Simulation summary

We ran DFT-r2SCAN on Mg3GaAl in Immm and found that its CIE L* is 90, its CIELAB red-green coordinate a* is 0.00, its b* is -1 and its chroma C* is 1. We ran DFT-r2SCAN on Cs2 F6 La1 Rb1 in P21/c and found that its electron DOS mass mde is 0.51 m_0, its effective density of states for electrons at T = 300 K is 9e+18 cm^-3, its energy offset of the second conduction band from the first is 0.60 eV, its effective hole mass is 6.5 m_0, its hole density-of-states effective mass is 19 m_0 and its Nv at 300 K is 2e+21 cm^-3. We ran DFT-r2SCAN on Ca1 F8 In2 in C2/m and found that its energy above hull (E_hull) is 31 meV per atom, its cohesive energy (E_coh) is 4.43 eV/atom and its crystal density is 5.49 g/cc. When As1 Au1 Ba1 in P63/mmc is calculated with r²SCAN+rVV10, the CIE L* is 73, the CIELAB red-green coordinate a* is -6, the b* is 7 and the chroma C* is 9. We ran DFT-r2SCAN on Ag2HfS3 in Cmce and found that its atomic volume is 20.3 Å3/atom. When it is measured, the volume is 20.21 Å³/atom (diffraction). We ran r²SCAN+rVV10 shifted to the HSE06 gap on Se2 Sn1 Sr1 in P21/m and found that its RI at 589 nm (6° from the c axis) is 3.29, its n (E ∥ b, λ = 589 nm) is 3.97 and its refractive index (589 nm, nearly ⊥ bc plane) is 3.94. When Bi2 Ni1 Rh1 in P-3m1 is calculated with DFT-r2SCAN, the Fermi-level density of states is 0.58 per eV per atom. When Br8 Cs3 W1 in Cmc21 is calculated with r²SCAN+U+rVV10, the ⟨μ_spin(W)⟩ including induced moments is 1 Bohr magnetons. We ran DFT-r2SCAN on TaCoGa2 in P4/mmm and found that its atomic volume is 13.9 Å3/atom. When La2 Mg4 Pd1 Pt1 in Amm2 is calculated with DFT-r2SCAN, the minimum Mg–Pt interatomic distance is 2.80 angstrom, the minimum Mg–Pd interatomic distance is 2.81 angstrom, the minimum La–Pd interatomic distance is 2.95 angstrom and the minimum La–Pt interatomic distance is 2.99 angstrom. We ran DFT-r2SCAN on As2 O2 Ti1 Y2 Zn1 in P-4m2 and found that its magnitude of CQ(As) is 94.3 MHz and its highest As NQR frequency is 50.9 MHz. When Al4 Pd1 Ti3 in P4/mmm is calculated with DFT-r2SCAN, the interband contribution to ε2 at 0.5 eV is 59, the interband contribution to ε2 at 0.75 eV is 43, the interband contribution to ε2 at 1 eV is 32, the interband contribution to ε2 at 1.25 eV is 25, the interband contribution to ε2 at 1.5 eV is 23 and the interband contribution to ε2 at 2 eV is 18. We ran DFT-r2SCAN on NiRhIr in Imm2 and found that its spectral reflectance R(λ) at 450 nm is 74 %, its spectral reflectance R(λ) at 550 nm is 77 %, its spectral reflectance R(λ) at 633 nm is 79 % and its spectral reflectance R(λ) at 650 nm is 79 %. We ran DFT-r2SCAN on Al1 Ni2 Sc2 in Immm and found that its product of resistivity and electron mean free path along the least favourable axis is 37.2 ×10⁻¹⁶ Ω m². When Cu3Ni2RhO6 in C2/m is calculated with r²SCAN+U, the per-atom electron population of the occupied Cu(3d) states is 9.6, the occupied Cu 3d band centre relative to EF is -2.89 eV, the per-atom electron population of the occupied Ni(3d) states is 8.2, the occupied Ni 3d band centre relative to EF is -3.19 eV, the per-atom electron population of the occupied Rh(4d) states is 7.0 and the occupied Rh 4d band centre relative to EF is -3.15 eV. We ran DFT-r2SCAN on Ca1 Ge2 in P-3m1 and found that its E_f is -0.56 eV/atom.